DFT results

Q: What does MACE-MPA-0+D3(BJ) (machine-learned potential) give for Hf2TiSiO8 (space group I-4m2)?
A: The enthalpy of mixing ΔH_mix from the I41/amd end members HfSiO₄ and HfTiO₄ is 8.451 meV per atom.

Q: What does PBEsol give for neutral C at an interstitial site in fcc Al (27-site supercell)?
A: The average DOS within approximately ±0.4 eV of the Fermi level is 0.400 states/eV per atom.

Task: estimate the RPBE result for ScInSi₂O₇ (space group C2) (remark: doubtful: it includes the strain energy of another functional's geometry).
Answer: E_f -2.5 eV/atom

Experiment gives TiO2 (P42/mnm) a formation enthalpy of -943.9 kJ/mol (298 K, CODATA review of thermochemical data).
Task: estimate the PBE+rVV10L result for TiO₂ (space group Pnma) (remark: doubtful: it includes the strain energy of another functional's geometry).
Answer: E_f -3.0 eV/atom

Task: estimate the PBEsol result for K2Na2Pb2PN3 (space group Fmm2) (remark: doubtful: it includes the strain energy of another functional's geometry).
Answer: E_f 0.4 eV/atom

Task: estimate the PBEsol result for MgHgZn₄O₆ (space group Cm).
Answer: density ρ 6.359 g/cm^3, average distance from each atom to its closest neighbor 1.986 Å, unit-cell edge length a 17.22 Å, b-axis lattice constant 3.268 Å, lattice parameter c 5.717 Å and β angle of the conventional unit cell 109.0 degrees

Task: estimate the PBEsol result for a (10-10) film of GaAl5N6 (about 9 Å thick ({11-20} on the underlying hexagonal axes)).
Answer: E_vac − E_CBM 3.1 eV

Task: estimate the PBE+D3 result for a neutral native N interstitial in LiSrN (space group P4₂/mmc) (24-site supercell).
Answer: total spin magnetic moment of the cell 1 μ_B and highest spin magnetic moment among all atomic sites 0.399 μ_B

Q: What does r2SCAN give for ordered Mg₀.₅Cd₀.₅ (space group Pmma)?
A: The average DOS within approximately ±0.2 eV of the Fermi level is 0.320 states/eV per atom.

Q: What does optB88-vdW give for P-site Si (site 7 of 8) in ordered Ta₀.₅Nb₀.₅P (space group Cm) (dopant: Si, 6.25%)?
A: The average DOS within approximately ±0.4 eV of the Fermi level is 0.280 states/eV per atom.

Q: What does SevenNet-0 (machine-learned potential) give for Cu₃Cd₃P₄ (space group P4̄3m)?
A: The volume per atom is 19 Å³/atom.

Q: What does AM05 give for a neutral Pt-on-Br antisite in K2PtBr4 (space group P4/mmm) (under +2.4% of biaxial strain in the (001) plane (on the ordered crystal's own axes), 28-atom cell)?
A: The total spin magnetic moment of the cell is 1 μ_B and the highest spin magnetic moment among all atomic sites is 0.613 μ_B.

Task: estimate the PBEsol result for the (110) face of TiGeSi (space group F222) (6.4 Å thick film).
Answer: vacuum work function 4.7 eV

Q: What does PBEsol give for Bi substituting for Ta in TaNb2WRu2 (space group P4mm) (1 in 4)?
A: The average DOS within approximately ±0.4 eV of the Fermi level is 0.832 states/eV per atom.

Task: estimate the r2SCAN+rVV10 result for the (001) face of Ta₃Ge₂Si₄ (space group C2) (20.0 Å thick film).
Answer: vacuum work function 4.4 eV

Task: estimate the PBE+D3(BJ) result for Se-site Cl in HfSn₂S₅Se (space group P3m1) (substitution level 1/4).
Answer: substitution energy E_sub -0.8 eV

Task: estimate the LDA result for the (110) face of Heusler Ru₂TiSn (space group Fm3̄m) (8.8 Å thick film).
Answer: calculated E_g 0.0 eV

Q: What does WC give for VTaSe₄ (space group Cmmm) (remark: doubtful: it includes the strain energy of another functional's geometry)?
A: The E_f is -0.6 eV/atom.

Task: estimate the PBE+D3(BJ) result for a sheet of GeCrTe3 (space group R-3) (2 layers).
Answer: cleavage energy 0.5 J/m2

Task: estimate the LDA result for a (001)-oriented slab of PdAu₂ (film thickness ~12 Å).
Answer: average DOS within approximately ±0.2 eV of the Fermi level 0.434 states/eV per atom

Task: estimate the rev-vdW-DF2 result for an isolated sheet of Bi₃SbTe₆ (space group Cm) (1 layer thick).
Answer: E_vac − E_CBM 4.5 eV

Q: What does r2SCAN+rVV10 give for a neutral F interstitial in PbFCl (space group Pmmn) (under -2% of biaxial strain in the (100) plane, 24-atom cell)?
A: The total spin magnetic moment of the cell is 1 μ_B and the highest spin magnetic moment among all atomic sites is 0.352 μ_B.

Task: estimate the PET-MAD-S 1.6 (machine-learned potential) result for the (010) face of HfTa₃ (space group Cmmm) (9.5 Å thick film).
Answer: surface energy σ 2.2 J/m2

Q: What does r2SCAN+D3(BJ) give for an isolated sheet of SnO?
A: The VBM depth below vacuum is 5.8 eV.

Task: estimate the AM05 result for a neutral Si vacancy in A15 V3Si (space group Pm-3n) (32-atom cell).
Answer: average DOS within approximately ±0.4 eV of the Fermi level 1.265 states/eV per atom

Q: What does LDA give for Cu₃Zn (space group R3̄m)?
A: The volume per atom is 11 Å³/atom.

Task: estimate the PET-OMat-S (machine-learned potential) result for NbMoCr₂N₂ (space group P4mm).
Answer: compression modulus 291 GPa

Q: What does PET-OMat-S (machine-learned potential) give for In₄P₂AsSb (space group Pmm2)?
A: The isotropic shear modulus μ (Hill approximation) is 25.66 GPa, the Young's modulus (Voigt–Reuss–Hill average) is 65.37 GPa, the ν_VRH is 0.274, the Vickers hardness predicted by an empirical model is 3.874 GPa, the longitudinal sound speed in the polycrystalline material is 4.045 km/s and the v_t (polycrystal) is 2.258 km/s.

Q: What does PBE give for Al substituting for Sn in SnSi2C3 (space group P3m1) (1 in 4)?
A: The substitution energy E_sub is -1.9 eV.

Q: What does PBEsol give for Ga-site Sn (site 4 of 6) in Ga₆AsSb₅ (space group Cm) (substitution level 1/18)?
A: The unit-cell edge length a is 14.22 Å, the b-axis lattice constant is 4.311 Å, the lattice parameter c is 12.14 Å, the ⟨d⟩ from the doped site to its 4 NNs is 2.821 Å and the relative variation of the volume per atom is 1.795 %.

Task: estimate the PBE result for the (001) face of orthorhombic perovskite CdSnO₃ (5.6 Å thick film).
Answer: surface energy σ 1.0 J/m2

Q: What does r2SCAN give for the (110) face of B1 LiCl (7.2 Å thick film)?
A: The average distance from each atom to its closest neighbor is 2.392 Å, the z_max − z_min of the slab's atomic positions is 5.560 Å and the smallest interatomic separation is 2.365 Å.